When EuIn15Te7Se16I (P1) is calculated with r2SCAN+rVV10, the atomic volume is 34.1 Å³/atom. When CsAlAs4 (Pnma) is calculated with HSE06 hybrid DFT, the atomic volume is 28.3 Å³/atom. When V2O5 (C2/m) is calculated with r2SCAN+D4, the atomic volume is 12.5 Å³/atom. As measured, V2O5 (C2/m) has a volume of 12.42 Å³/atom (diffraction). We ran r2SCAN meta-GGA on LiInSe2 (Fd-3m) and found that its atomic volume is 21.6 Å³/atom. We ran HSE06 hybrid DFT on orthorhombic KNbTeO6 (Ima2, orthorhombic) and found that its atomic volume is 15.1 Å³/atom. When orthorhombic In2W2O7 (Pbam, orthorhombic) is calculated with r2SCAN meta-GGA, the atomic volume is 15.2 Å³/atom. When cubic V3Pd21In8 (Fm-3m, cubic) is calculated with r2SCAN meta-GGA, the atomic volume is 16.0 Å³/atom. We ran r2SCAN meta-GGA on wurtzite-derived BeCN2 and found that its atomic volume is 6.1 Å³/atom. We ran r2SCAN meta-GGA on tetragonal W2Pt5Cu2 (I4/mmm, tetragonal) and found that its atomic volume is 14.5 Å³/atom. When hexagonal Ga2GeO5 (P6/m, hexagonal) is calculated with r2SCAN meta-GGA, the atomic volume is 13.8 Å³/atom. When monoclinic Na3Li4SrAg2Mg2Te8 (C2, monoclinic) is calculated with r2SCAN meta-GGA, the atomic volume is 28.1 Å³/atom. We ran r2SCAN meta-GGA on monoclinic CaSm2NiO6 (P2_1/c, monoclinic) and found that its atomic volume is 12.2 Å³/atom.